First-principles data

When Mn₂CoSn (F-43m) (-2% biaxial strain in the (111) plane) is calculated with PBEsol+SOC (remark: doubtful: the run may have ended in a false, metastable or unconverged electronic or spin state), the largest local spin magnetic moment μ_spin is 3.147 μB.
We ran PET-OMAD-S (machine-learned potential) on zinc-blende InSb (F-43m) and found that its cell volume per atom is 35 Å3/atom. Measurements on InSb (F-43m) find a volume of 33.85 Å³/atom (diffraction).
When AgAl₇ (P2/m) is calculated with LDA, the N(E) within ~0.2 eV of EF is 0.383 states/eV per atom.
When Mn₂VO₄ (C2/m) is calculated with MACE-MPA-0 (machine-learned potential) (remark: not the ground state), the cell volume per atom is 13 Å3/atom.
When Ir₂NiAgAl₄ (Cmmm) is calculated with PBEsol, the ΔEf is -0.6 eV/atom.
We ran r²SCAN on RbLiGeF₆ (P312) and found that its theoretical minimum direct band gap is 7.334 eV.
When LiAgGa2S4 (I-42m) is calculated with PBEsol, the cell volume per atom is 20 Å3/atom.
When BaZnF₄ (Cmcm) is calculated with HSE06, the theoretical band-gap energy is 6.9 eV.
We ran r²SCAN on BaMg₂PAs (P3m1) and found that its density ρ is 3.728 g/cm^3, its mean nearest-neighbour distance is 2.776 angstrom, its length of lattice vector a is 4.421 angstrom, its unit-cell parameter c is 7.679 angstrom and its mean bond length between the Ba site and its 6 nearest neighbours is 3.318 angstrom.
When Cu₃CdZn₂Te₆ (P3m1) is calculated with MACE-MPA-0 (machine-learned potential), the elastic stiffness constant C44 is 10.11 GPa, the polycrystalline Poisson's ratio ν (Hill average) is 0.361, the longitudinal wave speed cL in a polycrystal is 3.250 km s⁻¹, the vt (polycrystal) is 1.515 km s⁻¹ and the elastic Debye temperature θD is 165.0 K.
When CsRbBr2F2 (I4mm) is calculated with B3LYP+SOC, the cell volume per atom is 31 Å3/atom.
When 2H-WTe2 (P63/mmc) is calculated with r2SCAN+rVV10, the wavenumber of the lowest-lying optical phonon at the Brillouin zone centre (negative if imaginary) is 21.68 1/cm.
When Y4O (Pm-3m) (on the lattice of La4O) is calculated with r²SCAN, the directionally averaged bare plasma frequency is 3.312 eV and the mean ρ0 × λ over crystal directions is 12.46 10⁻¹⁶ Ω m².
When CaPtPb2O6 (Cmmm) (at 2.5 GPa) is calculated with HSE06, the wavenumber of the lowest-lying optical phonon at the Brillouin zone centre (negative if imaginary) is 77.41 1/cm.
We ran SCAN on BaSnSSe (Pmm2) and found that its theoretical minimum direct band gap is 0.600 eV.
We ran PBEsol on Ir₂Cu (I4/mmm) and found that its intrinsic resistivity at 300 K is 12 μΩ cm.
When L12 MnNi3 (Pm-3m) (-0.8% biaxial strain in the (001) plane) is calculated with MEAM (force field), the cell volume per atom is 11 Å3/atom. Experimentally, unstrained MnNi3 (Pm-3m) has a volume of 11.60 Å³/atom (diffraction).
When B₃As₂Sb (P3m1) is calculated with PBEsol, the cell volume per atom is 15 Å3/atom.
When Cu₅Si (P-62m) (-1% uniaxial strain along [11-20]) is calculated with r²SCAN, the average transverse strain is 0.379 %.
When Ag₃As₁₁ (Cm) (+2% biaxial strain in the (001) plane, other dimensions held) is calculated with PBEsol (remark: doubtful: a label or description may not fit the structure that was computed), the mean biaxial stress (tension positive) is 1.809 GPa.
We ran r²SCAN on CsRbPb₂F₆ (Pm) (remark: doubtful) and found that its CBM effective mass is 1.08 m0.
When Ag3In2I5 (C2/m) is calculated with HSE06, the theoretical band-gap energy is 2.0 eV.
We ran SevenNet-0 (machine-learned potential) on Sn₂Si₃Ge₃ (Pm) (remark: without LO-TO splitting) and found that its highest-frequency Γ mode without LO–TO splitting is 341 1/cm.
We ran PBEsol on AgCuAl₂Te₄ (I-42m) and found that its ΔEf is -0.3 eV/atom.